We ran r2SCAN+D3 on skutterudite CoAs3 (space group No. 204) and found that its volume per atom is 17.0 Å³ per atom. Measurements on it find a volume of 17.26 Å³/atom (diffraction).
We ran RPBE on Mo3 O8 Zn2 (space group No. 186) and found that its lattice parameter along the a axis is 5.849 Å and its c is 10.205 Å. Experimentally, it has a = 5.784, c = 9.9 Å (single crystal, single-crystal X-ray diffraction).
We ran vdW-DF3-opt2 on CePt2 (space group Fd-3m) (remark: in its own antiferromagnetic order) and found that its net magnetic moment μ is 0.00 μ_B/atom.
When KTP-type TlTiO(PO4) is calculated with PBE+D3 (remark: D3 may have made this false), the volume per atom is 14.3 Å³ per atom. In the lab, TlTiO(PO4) (Pna21) shows a volume of 13.72 Å³/atom (293 K, diffraction).
We ran r2SCAN+D4 on ilmenite NaBiO3 (space group R-3) and found that its formation enthalpy is -1.31 eV/atom.
When columbite CoNb2O6 is calculated with RPBE, the static k value is 35.0. Experimentally, CoNb2O6 (Pbcn) has a static permittivity of 22 (ceramic, at 6.7 GHz).
When KInSe2 (space group C2/c) is calculated with HSE06+D3 (remark: it relaxed far from the starting structure), the lattice parameter along the a axis is 11.289 Å, the unit-cell parameter b is 11.301 Å, the c is 14.952 Å and the beta is 95.89 °.
When cubic Laves phase MgCu2 is calculated with HSEsol, the lattice parameter along the a axis is 6.987 Å. In the lab, it shows a = 7.027 Å (C15 Cu2Mg type).
We ran HSE06, corrected for spin-orbit coupling on chalcopyrite LiInTe2 and found that its calculated smallest valence-to-conduction band separation at the same k-point is 2.00 eV. Experiment gives it a band gap of 1.5 eV (tetragonal, direct).
We ran optB88-vdW on rock-salt NaCl (space group Fm-3m) and found that its bulk modulus K is 27 GPa. When NaCl (Fm-3m) is measured, the bulk modulus is 24 GPa (300 K).
We ran optB86b-vdW on PbHfO3 (space group Pbam) and found that its lattice parameter along the a axis is 5.854 Å, its unit-cell parameter b is 11.749 Å and its c is 8.196 Å. When it is measured, a = 5.858, b = 11.722, c = 8.225 Å (diffraction, on the paper's own axes).
We ran RPBE on ilmenite FeTiO3 (space group R-3) and found that its bulk modulus K is 151 GPa. Measurements on it find a bulk modulus of 177 GPa (ilmenite, K' fixed at 4, high-pressure X-ray diffraction).